First-principles data

We ran DFT-r2SCAN on hexagonal ZnTe (P63mc) and found that its theoretical band gap is 1.8 eV. As measured, ZnTe (P63mc) has a band gap of 2.3 eV (nanostructure, micro-photoluminescence of single nanowires at room temperature).

When Tl2GeSe3 (P-1) ((001) in-plane biaxial strain of -0.75%) is calculated with DFT-HSE06, the theoretical band gap is 1.7 eV. As measured, unstrained Tl2GeSe3 (triclinic, P-1) has a band gap of 1.7 eV.

We ran SCAN+rVV10 on C18H14O2Se2 (P-1) ((010) in-plane biaxial strain of +0.75%) and found that its theoretical band gap is 0.8 eV.

We ran DFT-HSE06 on HfTaSeTe3 (Pm) and found that its theoretical band gap is 0.0 eV.

We ran DFT-PBEsol on BaCa2Zn11 (Immm) (+1.12% shear, axes [001] and [100]) and found that its theoretical band gap is 0.0 eV.

We ran DFT-r2SCAN on MoPt3Si5 (P3m1) and found that its theoretical band gap is 0.0 eV.

We ran CAM-B3LYP on Mg6TiO8 (Fm-3m) (+2% uniaxial strain along [001], other dimensions held) and found that its theoretical band gap is 8.7 eV.

We ran DFT-r2SCAN on Zr5PtFe4 (P4/mmm) (ferromagnetic (100) sheets with alternating magnetization) and found that its theoretical band gap is 0.0 eV.

When BaSr3Pt4Te4 (C2/m) (uniaxially strained by +1% along [010], zero transverse strain) is calculated with DFT-HSE06, the theoretical band gap is 0.0 eV.

When CuAgAl2S3Te (Cm) is calculated with DFT-HSE06, the theoretical band gap is 2.0 eV.

When Sn2PtS3Se3 (P3m1) (-0.5% [1-100] uniaxial strain) is calculated with DFT (LDA), the theoretical band gap is 0.3 eV.

We ran DFT-HSE06 on Rb2PbCl4 (C2/m) (remark: doubtful: it relaxed to a cell whose proportions differ from the given one's by over 8%) and found that its theoretical band gap is 4.3 eV.

We ran DFT-PBEsol on MgZn6Se5Te2 (R3m) ((0001) in-plane biaxial strain of +0.8%) and found that its theoretical band gap is 0.2 eV.

When XeC2O4F2 (C2/m) (at 1.5 GPa) is calculated with RS-DDH, the theoretical band gap is 6.9 eV.

We ran DFT-PBEsol on NbRuN (P4/nmm) and found that its theoretical band gap is 0.0 eV.

When Fr3YLu2S6 (C2/m) (at 1 GPa) is calculated with DFT-r2SCAN, the theoretical band gap is 2.4 eV.